Calculated properties

Q: What does DFT-PBEsol give for Ga<sub>4</sub>CO<sub>4</sub> (Cmc2<sub>1</sub>, #36)?
A: The ΔE<sub>f</sub> is -1.41 eV atom⁻¹.

Task: estimate the SevenNet-0 (machine-learned potential) result for Hf<sub>2</sub>Zr<sub>2</sub>TaNbN<sub>6</sub> (C2, #5).
Answer: ΔE<sub>f</sub> -1.50 eV atom⁻¹

Q: What does DFT-r2SCAN give for a sheet of NbMoS4 (Cm) (1 layer) (remark: doubtful: it includes the strain energy of another functional's geometry)?
A: The ΔE<sub>f</sub> is -1.08 eV atom⁻¹.

Q: What does SevenNet-l3i5 (machine-learned potential) give for IrO<sub>2</sub> (P4<sub>2</sub>/mnm, #136)?
A: The ΔE<sub>f</sub> is -0.78 eV atom⁻¹.
As measured, it has a formation enthalpy of -57.4 kcal/mol (298 K).

Q: What does DFT-PBE give for Sc<sub>5</sub>AlN<sub>6</sub> (C2/m, #12) (remark: doubtful: it includes the strain energy of another functional's geometry)?
A: The ΔE<sub>f</sub> is -1.81 eV atom⁻¹.

Q: What does DFT-PBE give for Y<sub>2</sub>ScGaN<sub>4</sub> (Cm, #8)?
A: The ΔE<sub>f</sub> is -1.24 eV atom⁻¹.

Task: estimate the DFT (LDA) result for NaCl-type SnSe.
Answer: ΔE<sub>f</sub> -0.39 eV atom⁻¹
Experimentally, SnSe (Pnma) has a formation enthalpy of -88.7 kJ/mol (298.15 K).

Task: estimate the DFT-PBEsol result for CsNiCl3 (P63/mmc).
Answer: ΔE<sub>f</sub> -1.26 eV atom⁻¹

Q: What does PW91 give for InGa<sub>2</sub>AlP<sub>4</sub> (Pm, #6) (remark: doubtful: it includes the strain energy of another functional's geometry)?
A: The ΔE<sub>f</sub> is -0.42 eV atom⁻¹.

Task: estimate the DFT (LDA) result for Co<sub>3</sub>FeNi<sub>2</sub>P<sub>4</sub> (Pm, #6) (remark: doubtful: it includes the strain energy of another functional's geometry).
Answer: ΔE<sub>f</sub> -0.63 eV atom⁻¹

Q: What does DFT-PBE give for Hg<sub>4</sub>Zn<sub>4</sub>SeS<sub>3</sub>Te<sub>4</sub> (Pm, #6)?
A: The ΔE<sub>f</sub> is -0.31 eV atom⁻¹.

Task: estimate the SevenNet-l3i5 (machine-learned potential) result for rutile-type ZrO<sub>2</sub>.
Answer: ΔE<sub>f</sub> -3.29 eV atom⁻¹
In experiments on ZrO2 (baddeleyite, P21/c), the formation enthalpy is -1097.5 kJ/mol, or -3.7916 eV/atom (298 K).

Task: estimate the DFT-PBE result for TiAlO₃ (R3c, rhombohedral).
Answer: ΔE<sub>f</sub> -2.81 eV atom⁻¹

Q: What does DFT-r2SCAN give for Pb3Zr2TiO9 (P3m1) (remark: doubtful: it includes the strain energy of another functional's geometry)?
A: The ΔE<sub>f</sub> is -2.69 eV atom⁻¹.

Task: estimate the PBE+D2 result for YInGa<sub>4</sub>Al<sub>2</sub>N<sub>8</sub> (Cm, #8) (remark: doubtful: it includes the strain energy of another functional's geometry).
Answer: ΔE<sub>f</sub> -0.80 eV atom⁻¹

Q: What does r2SCAN+D4+SOC give for Zn<sub>6</sub>P<sub>3</sub>BrCl<sub>2</sub> (P31m, #157)?
A: The ΔE<sub>f</sub> is -0.57 eV atom⁻¹.

Q: What does DFT (LDA) give for A-type Y<sub>2</sub>O<sub>3</sub> (P-3m1, #164)?
A: The ΔE<sub>f</sub> is -3.91 eV atom⁻¹.
Experiment gives Y2O3 (C-type, Ia-3) a formation enthalpy of -1905 kJ/mol.

Q: What does DFT (LDA) give for a two-dimensional structure of BiSb<sub>3</sub>Te<sub>6</sub> (Cm, #8) (1-layer) (remark: doubtful: it includes the strain energy of another functional's geometry)?
A: The ΔE<sub>f</sub> is -0.08 eV atom⁻¹.

Task: estimate the DFT-PBE result for In<sub>2</sub>AgAu<sub>5</sub>O<sub>4</sub> (Pm, #6).
Answer: ΔE<sub>f</sub> -0.12 eV atom⁻¹

Task: estimate the SevenNet-0+D3(BJ) (machine-learned potential) result for ordered Hf<sub>0.5</sub>Ti<sub>0.5</sub>O<sub>2</sub> (Pmmm, #47).
Answer: ΔE<sub>f</sub> -3.32 eV atom⁻¹
In the lab, HfTiO4 (orthorhombic alpha-PbO2 type, disordered, Pbcn) shows a formation enthalpy of -2034 kJ/mol, or -3.513 eV/atom (powder, 298 K, oxide-melt solution calorimetry with tabulated oxide enthalpies).

Q: What does DFT-PBEsol give for ordered In<sub>0.4</sub>Al<sub>0.6</sub>Sb (Imm2, #44)?
A: The ΔE<sub>f</sub> is -0.09 eV atom⁻¹.

Q: What does PBE+D3(BJ) give for a two-dimensional structure of SiV<sub>2</sub>MoO<sub>10</sub> (P-4, #81) (1-layer)?
A: The ΔE<sub>f</sub> is -2.13 eV atom⁻¹.

Task: estimate the vdW-DF-cx result for ordered Ta<sub>0.5</sub>Nb<sub>0.5</sub>N (Cmc2<sub>1</sub>, #36) (remark: doubtful: it includes the strain energy of another functional's geometry).
Answer: ΔE<sub>f</sub> -1.35 eV atom⁻¹

Q: What does PET-MAD-S 1.6 (machine-learned potential) give for NbWC<sub>2</sub> (P4/mmm, #123)?
A: The ΔE<sub>f</sub> is -0.21 eV atom⁻¹.

Q: What does DFT-PBEsol give for Ge2NPO (Cc)?
A: The ΔE<sub>f</sub> is -0.40 eV atom⁻¹.

Q: What does r2SCAN+D3(BJ) give for InGaSeTe (R3m, #160)?
A: The ΔE<sub>f</sub> is -0.54 eV atom⁻¹.

Task: estimate the MACE-MPA-0 (machine-learned potential) result for Li<sub>2</sub>ScTa (Pmm2, #25).
Answer: ΔE<sub>f</sub> 0.36 eV atom⁻¹

Task: estimate the MACE-MPA-0 (machine-learned potential) result for anatase HfO2 (I41/amd).
Answer: ΔE<sub>f</sub> -3.73 eV atom⁻¹
As measured, HfO2 (P21/c) has a formation enthalpy of -1117 kJ/mol (298 K).

Q: What does SevenNet-0 (machine-learned potential) give for SnPbZrTiO<sub>6</sub> (Pmm2, #25)?
A: The ΔE<sub>f</sub> is -2.40 eV atom⁻¹.

Task: estimate the DFT-PBE result for Fe<sub>3</sub>Co (Cmmm, #65).
Answer: ΔE<sub>f</sub> -0.01 eV atom⁻¹

Task: estimate the DFT-PBE result for HfTiSi2C4 (P3m1).
Answer: ΔE<sub>f</sub> -0.08 eV atom⁻¹

Q: What does r2SCAN+rVV10 give for a sheet of α-GeSe (Pnma) (1 layer) (remark: doubtful: it relaxed to a cell whose proportions differ from the given one's by over 8%)?
A: The ΔE<sub>f</sub> is -0.09 eV atom⁻¹.